Computed values

| formula | space group | case | theory | remark | result | observed |
|---|---|---|---|---|---|---|
| FeCoBe4 | F-43m, cubic | - | r2SCAN | - | volume 8.6 Å³/atom | - |
| Co3Pt | P2/c, monoclinic | - | r2SCAN | - | volume 12.1 Å³/atom | - |
| ScIn7Ge7O24(CO4) | P1, triclinic | (10-2) surface | r2SCAN | may be polar | surface energy 1.07 J/m2 | - |
| Cd3SiAs2S2 | P-4m2, tetragonal | - | r2SCAN | - | density 4.86 g/cm³; energy above competing phases 24 meV/atom; cohesive energy 2.92 eV/atom | - |
| Cs3Li2GeAs3 | C2/m, monoclinic | (001) surface | band alignment in G0W0 (on r2SCAN's bands) | - | ionisation energy by G0W0 2.30 eV; electron affinity by G0W0 at the most stable face 0.46 eV | - |
| Nb2O5 | C2/m | - | r2SCAN+rVV10 | - | volume 15.5 Å³/atom | Nb2O5 (C2/c): volume = 11.91 Å³/atom (diffraction) |
| Cr2RhO6 | Cmmm, orthorhombic | (391) surface | r2SCAN | - | work function 6.31 eV | - |
| NbPt3 | I4/mmm, tetragonal | (112) surface | r2SCAN | - | work function 5.09 eV | - |